Calculated properties

Rb2CuInCl6 in R-3m / HSE06 hybrid DFT / computed band gap: 1.92 eV
NaGe3P3 in Pmc21 / DD-RSH-CAM with spin-orbit coupling / computed band gap: 1.95 eV [expt.: band gap = 2.06 eV (powder, diffuse reflectance)]
NdPdSi in P6_3/mmc / DFT (PBE) (remark: 4f levels left out) / computed band gap: 0.00 eV
KSr2LaTe4 in P2_1/m / HSE06 hybrid DFT / computed band gap: 1.30 eV
CaAgBr3 in P-3m1 / HSE06 hybrid DFT / computed band gap: 3.10 eV
LiMn3Pd2Sb3 in I-4m2 / DFT (PBE) / computed band gap: 0.00 eV
RbFe3O5 in P-1 / r2SCAN meta-GGA / computed band gap: 0.91 eV
AgSbO3 in Fd-3m / HSE06 hybrid DFT / computed band gap: 2.11 eV [expt.: optical gap = 2.3 eV (at room temperature, by spectroscopic ellipsometry, on a polished pressed pellet)]